Ag2ZrTe3 (C2/m) was studied in r²SCAN+rVV10, where its mean atomic volume equals 28 Å^3/atom.

Within DFT-PBE, TmB3O6 (R3) is found to have a mean atomic volume of 8 Å^3/atom.

Experiment gives Al2Se3 (Cc) a volume of 24.63 Å³/atom (diffraction). Al2Se3 (Cc) was studied in HSEsol, where its mean atomic volume equals 25 Å^3/atom.

Li3Mn2In3O8 (P3m1) was studied in r²SCAN+U, where its mean atomic volume equals 11 Å^3/atom.

Cr2Te2I (Pnma) was studied in r²SCAN+rVV10, where its mean atomic volume equals 27 Å^3/atom.

In the lab, BiSeI (Pnma) shows a volume of 32.34 Å³/atom (293 K, diffraction). BiSeI (Pnma) was studied in vdW-DF3-opt2, where its mean atomic volume equals 33 Å^3/atom.

NaAlO2 (Pna21) was studied in DFT-r2SCAN, where its mean atomic volume equals 12 Å^3/atom.

Cr3RhS6 (P-1) was studied in DFT-PBE, where its mean atomic volume equals 16 Å^3/atom.

Within r²SCAN+U, K2Cr3F9 (Cm) is found to have a mean atomic volume of 14 Å^3/atom.

CsMnCrTe2 (I-4m2) was studied in r²SCAN+rVV10, where its mean atomic volume equals 31 Å^3/atom.

Within r²SCAN+rVV10, Li4AgI5 (R3m) is found to have a mean atomic volume of 29 Å^3/atom.

Within DFT-PBE, TiNiB2 (Pnma) is found to have a mean atomic volume of 9 Å^3/atom.

Measurements on Ag2BaSnS4 (I222) find a volume of 24.78 Å³/atom (diffraction). Within DFT-HSE06, Ag2BaSnS4 (I222) is found to have a mean atomic volume of 26 Å^3/atom.

Measurements on Dy2O3 (Ia-3) find a volume of 15.01 Å³/atom (diffraction). Dy2O3 (P6_322) was studied in DFT-r2SCAN, where its mean atomic volume equals 15 Å^3/atom.

Within DFT (LDA), BiHgS2Cl (P2_1/m) is found to have a mean atomic volume of 25 Å^3/atom.

Rb3MnO4 (Cmc2_1) was studied in DFT-PBE, where its mean atomic volume equals 21 Å^3/atom.

U2OsC3 (Immm) was studied in DFT-r2SCAN, where its mean atomic volume equals 14 Å^3/atom.

Cs3NiO2(O2)2 (P-1) was studied in r²SCAN+U, where its mean atomic volume equals 23 Å^3/atom.

Within r²SCAN+rVV10, KBi2CdO6 (P-1) is found to have a mean atomic volume of 19 Å^3/atom.

Experimentally, AuIn2 (Fm-3m) has a volume of 22.91 Å³/atom (diffraction). Within DFT-r2SCAN, AuIn2 (I4/mcm) is found to have a mean atomic volume of 22 Å^3/atom.

Within r²SCAN+rVV10, Mn3OsO6 (R3) is found to have a mean atomic volume of 11 Å^3/atom.

Ca2(CN2)Te (C2/m) was studied in DFT-r2SCAN, where its mean atomic volume equals 21 Å^3/atom.

Within DFT-r2SCAN, UTc2 (Cmcm) is found to have a mean atomic volume of 18 Å^3/atom.

Within r²SCAN+U, K3MgNi2F9 (P4/mmm) is found to have a mean atomic volume of 13 Å^3/atom.

Within DFT-r2SCAN, Lu2O2(SO4) (C2/c) is found to have a mean atomic volume of 11 Å^3/atom.

Co2Nb4O13 (P-1) was studied in r²SCAN+U, where its mean atomic volume equals 13 Å^3/atom.

Within DFT-r2SCAN, ScBeP (P6_3/mmc) is found to have a mean atomic volume of 14 Å^3/atom.

In the lab, LaPd2Al3 (P6/mmm) shows a volume of 18.51 Å³/atom (diffraction). LaPd2Al3 (C2/m) was studied in DFT-r2SCAN, where its mean atomic volume equals 19 Å^3/atom.

Within DFT-r2SCAN, CdFe2F6 (C2/c) is found to have a mean atomic volume of 12 Å^3/atom.

Fe2OI4 (C2/m) was studied in r²SCAN+rVV10, where its mean atomic volume equals 35 Å^3/atom.

Sr2IrH5 (P4/nmm) was studied in DFT-PBE, where its mean atomic volume equals 14 Å^3/atom.

KCaBi (P4/nmm) was studied in r²SCAN+rVV10, where its mean atomic volume equals 40 Å^3/atom.